DFT results

Calculations on neutral interstitial Si in ordered Sn0.25Ge0.125Si0.625 (Cm) (32-atom cell, chemical potentials of the pure elements) with PET-OMat-S (machine-learned potential) yield a formation energy E_f of 2.60 eV. Calculations on ordered Mg0.75Zn0.25S0.75Se0.25 (Pmm2) with TASK (remark: doubtful) yield a mh* (harmonic average over directions) of 0.790 m_e. Experimentally, CrSb (P63/mmc) has a formation enthalpy of -6 kJ/mol (give or take 0.028, at 298 K, by direct synthesis calorimetry). Calculations on NiAs-type CrSb (P63/mmc) with DFT (PBEsol) yield a heat of formation of 0.15 eV atom⁻¹. Calculations on SrPt2 (Fd-3m) with revTPSS yield a near-Fermi-level density of states (DOS, window half-width ≈ 0.4 eV) of 0.565 states/eV per atom.